formula & space group & case & theory & remark & result & lab value \\
\hline
Ba2MnSeO6 & P4/mmm & - & r2SCAN+rVV10 & not the ground state & volume per atom 12.6 Å^3/atom & - \\
Hf$_5$S$_2$Se$_4$Te$_4$ & No. 156 & - & r2SCAN+D3(BJ) & - & calculated band-gap energy 0.00 eV & - \\
C$_7$H$_6$N$_4$O & No. 2 & - & r2SCAN+D3(BJ) & - & volume per atom 10.0 Å^3/atom & - \\
Ga$_2$In$_4$Se$_5$S & No. 156 & at a pressure of 2 GPa & LDA & - & calculated band-gap energy 0.27 eV & - \\
Ca$_3$SiO & No. 74 & - & HSE03 & - & calculated minimum direct band gap 0.478 eV & band gap 0.87 eV (powder, diffuse reflectance) \\
PbHfN2 & P4/nmm & on the lattice of BaHfN2 & HSE06 & - & mean distance to the closest neighbouring atom 2.178 Å; mean Pb-site bond distance (CN = 5) 2.812 Å & - \\
α-AgGaO2 & R-3m & +1.6% uniaxial strain along [0001] & r2SCAN & - & electron effective mass m* 0.33 m_0 & - \\
cubic perovskite samarium nickelate & - & - & PET-OMat-S (machine-learned potential) & - & volume per atom 10.9 Å^3/atom & SmNiO3 (Pnma): volume 10.96 Å³/atom (diffraction) \\
AgCuTi & No. 191 & - & PBEsol & - & volume per atom 14.7 Å^3/atom & - \\
CdMnS2 & Cm & +1% biaxial strain in the (100) plane & LDA & - & electron effective mass m* 1.26 m_0 & - \\
C$_9$H$_5$N & No. 2 & at a pressure of 1 GPa & r2SCAN+D3(BJ) & - & hole effective mass m$_h$* harmonically averaged over directions 3.647 m_0 & - \\
Bi$_2$PbO$_4$ & No. 12 & - & LDA & - & calculated band-gap energy 1.20 eV & - \\
Sn$_2$SSe$_3$ & No. 8 & - & r2SCAN+D3(BJ) & - & electron effective mass m* 0.55 m_0 & - \\
Al$_2$PtTi & No. 11 & - & PBEsol & - & density of electronic states g(E) within roughly 0.2 eV on either side of the Fermi level 0.552 states/eV per atom & - \\
Al$_4$N$_2$PAs & No. 160 & (11$\bar{2}$0)-plane biaxial strain: +3.6% & r2SCAN & - & a 3.563 Å; lattice parameter c 36.48 Å; theoretical density 3.097 g/cc; mean distance to the closest neighbouring atom 2.054 Å; minimum distance from N to its nearest neighbors 1.918 Å; longest center-to-vertex distance in the N coordination polyhedron 2.230 Å & - \\
Al$_3$B$_2$N$_3$As$_2$ & No. 160 & - & PET-MAD-S 1.6 (machine-learned potential) & - & formation energy -0.50 eV/atom & - \\
IrIn$_3$O$_6$ & No. 148 & - & r2SCAN & - & theoretical density 8.227 g/cc; mean distance to the closest neighbouring atom 2.094 Å; a 9.066 Å; lattice parameter c 10.77 Å; mean In-site bond distance (CN = 6) 2.200 Å & - \\
AlTi$_4$SiC$_2$ & No. 187 & - & MS-PBEl & - & density of electronic states g(E) within roughly 0.2 eV on either side of the Fermi level 0.373 states/eV per atom & - \\
Bi2Si2O7 & C2/m & +1% biaxial strain in the (001) plane & mBJ & - & electron effective mass m* 0.85 m_0 & - \\
Ti3Sn & Pm-3m & - & rev-vdW-DF2 & doubtful & average Fermi velocity 1.868 10⁵ m/s & - \\
Y2SeH4 & R-3m & - & vdW-DF-C09 & - & formation energy -1.17 eV/atom & - \\
PbZr$_2$KO$_6$ & No. 15 & - & MACE-MPA-0 (machine-learned potential) & without LO-TO splitting & highest optical phonon frequency at Γ 707 cm⁻¹ & - \\
Ir3Fe3Pd & Cmcm & on the lattice of Ir3Fe3Ni & r2SCAN & - & magnetization M 0.00 μ_B/atom & - \\
NOF (nitrosyl fluoride) & No. 19 & - & r2SCAN+D3(BJ) & doubtful: it relaxed to a cell whose proportions differ from the given one's by over 8% & calculated band-gap energy 3.54 eV & - \\
CuIn$_4$O$_7$ & No. 12 & - & PBEsol & - & compression modulus 110 GPa & - \\
Mg$_3$SSe$_2$ & No. 156 & - & TPSS & doubtful: it includes the strain energy of another functional's geometry & formation energy -1.39 eV/atom & - \\
Ir$_7$Nb$_5$ & No. 25 & ε_[010] = +2.4%, uniaxial & rMS-RPBEl & - & calculated band-gap energy 0.00 eV & - \\
BeHg3Se2Te2 & Cmm2 & - & PBEsol & - & formation energy -0.23 eV/atom & - \\
CdO & Fm-3m & +1% biaxial strain in the (001) plane & LDA & - & density of electronic states g(E) within roughly 0.2 eV on either side of the Fermi level 0.219 states/eV per atom; average Fermi velocity 2.277 10⁵ m/s & - \\
C$_{34}$H$_{30}$N$_4$S$_2$ & No. 2 & at a pressure of 2 GPa & revM06 & doubtful: the step to a band edge, which was taken from another method's bands, may not hold here & calculated minimum direct band gap 2.531 eV & - \\
C$_{11}$H$_7$N & No. 4 & at a pressure of 6 GPa & rVV10 & doubtful: the cell isn't fully relaxed & calculated band-gap energy 2.09 eV & - \\
CuBiO$_2$ & No. 166 & - & PBEsol & without LO-TO splitting & highest optical phonon frequency at Γ 622 cm⁻¹ & - \\